First-principles data

* orthorhombic InVO$_{4}$ (indium orthovanadate) (No. 63): HSE06 computed min. direct gap 4.839 eV
* K4LiI5 (R-3m): HSE06 computed min. direct gap 4.812 eV
* pyrite-type stannic oxide, +2.25% shear strain between [110] and [001]: HISS computed min. direct gap 4.169 eV, energy relative to the unstrained structure 2.393 meV/atom, shear stress σ$_{s}$ 3.171 GPa [measured: SnO2 (P42/mnm): band gap 3.7 eV (n-type)]
* ScTaN2O (Pmc21), on the lattice of YTaN2O: HSE06 computed min. direct gap 2.801 eV
* tetragonal Rb$_{2}$NbSeCl$_{5}$ (No. 107), at 2 GPa: optB88-vdW computed min. direct gap 1.228 eV
* hexagonal LaInO$_{3}$ (lanthanum indium oxide) (No. 194): WC computed min. direct gap 2.369 eV
* monoclinic Ba$_{2}$BiTaO$_{6}$, +1% uniaxial strain along [001]: HSEsol computed min. direct gap 3.449 eV [measured: Ba2BiTaO6 (R-3): band gap 3.2 eV (film, 40 nm, optical absorption)]
* monoclinic CsRb$_{3}$AuICl$_{2}$ (No. 6): r2SCAN computed min. direct gap 3.553 eV
* tetragonal ordered Mg$_{0.5}$Zn$_{0.5}$O (No. 141), -0.8% uniaxial strain along [001]: mBJ computed min. direct gap 5.316 eV [measured: Mg0.5Zn0.5O (alloy, P63mc): band gap 4.5 eV (film)]
* PbSi4C5 (Imm2): GFN1-xTB (tight binding) computed min. direct gap 1.960 eV
* trigonal Sc$_{2}$CF$_{2}$ (No. 164): HISS+SOC computed min. direct gap 2.865 eV
* Cs2LiScCl6 (P-3m1): r2SCAN-L computed min. direct gap 4.057 eV
* MgGa4As4Se (R3m), on the lattice of MgAl4As4Se: evGW0@r2SCAN computed min. direct gap 1.482 eV
* cubic ordered Zn$_{2}$Sn$_{0.5}$Si$_{0.5}$O$_{4}$ (No. 216): DD-r2SCANH computed min. direct gap 4.409 eV
* Ag2PbS3 (Cmc21): TPSSh (remark: doubtful) computed min. direct gap 0.184 eV
* SrCO3 (Imm2), on the lattice of BaCO3: r2SCAN computed min. direct gap 4.687 eV